evGW0@r²SCAN gives AlIn₂Se₃ (space group P1) (+3.6% uniaxial strain parallel to [010]) a calculated bandgap energy of 1.86 eV.
rev-vdW-DF2 predicts that HfZr₄Se₅Te₅ (space group P3m1) (+1.5% uniaxial strain parallel to [11̄00]) has a density of states within about 0.4 eV of the Fermi energy of 0.290 states/eV per atom, a strain energy Es of 1.437 meV per atom and an axial stress under uniaxial loading (tensile positive) of 1.137 GPa.
SevenNet-l3i5 (machine-learned potential) predicts that Mn₃B₄ (space group Immm) (at p = 4 GPa) has an atomic volume of 7.9 Å3/atom. Measurements on Mn3B4 (Immm) at ambient pressure find a volume of 8.24 Å³/atom (diffraction).
revTPSS gives Sr₃Ta₂ZrO₉ (space group P3̄m1) a heat of formation of -3.02 eV/atom.
DFT-PBEsol gives Ga₂Al₃AsSb₄ (space group Cm) (+2% uniaxial strain parallel to [010]) an atomic volume of 28.0 Å3/atom.
vdW-DF3-opt1 gives C₁₈H₁₀F₂N₂O₄ (space group P1̄) (at p = 1 GPa) an atomic volume of 9.2 Å3/atom. Experimentally, C18H10F2N2O4 (P-1) at ambient pressure has a volume of 10.92 Å³/atom (293 K, diffraction).
DFT-PBEsol gives NiPdSn₂ (space group P2₁/m) a minimum optical phonon frequency ω_min at the Γ point (imaginary modes negative) of 57.73 cm⁻¹.
rVV10 predicts that C14H8S2 (space group P21/c) has a calculated bandgap energy of 2.50 eV. As measured, it has an optical gap of 3.25 eV (powder, absorption edge in diffuse reflectance).
MACE-MPA-0 (machine-learned potential) predicts that CaO₂ (space group Pa3̄) has an atomic volume of 13.4 Å3/atom.
DFT-r2SCAN gives Pd₅P (space group Cmme) a crystallographic density Dx of 10.51 g/cm³, an average nearest-neighbor distance of 2.509 Å, a lattice constant a of 5.652 Å, a lattice parameter b of 7.308 Å, a unit-cell edge length c of 8.616 Å and an average nearest-neighbor distance at the 12-coordinate P site of 2.780 Å.
LAK gives HgAt (space group Fm3̄m) an atomic volume of 39.9 Å3/atom.
r²SCAN+SOC gives Sr₂Pt₃LiSb₄ (space group P4̄m2) an atomic volume of 23.5 Å3/atom.
LAK predicts that BeZnGe₂N₄ (space group Ama2) (remark: doubtful: it includes the strain energy of another functional's geometry) has an energy per atom referenced to the I4̄ atomic arrangement of 70.38 meV per atom.
DFT-PBEsol predicts that Sc₃FeN (space group Pm3̄m) has a net magnetic moment μ of 0.14 μB per atom.
r²SCAN+D4 predicts that C₈H₄N₂ (space group P2₁/c) (remark: doubtful) has a me* of 2.82 m₀.
DFT-PBEsol gives CoAg₃Al₃ (space group R3m) a net magnetic moment μ of 0.12 μB per atom.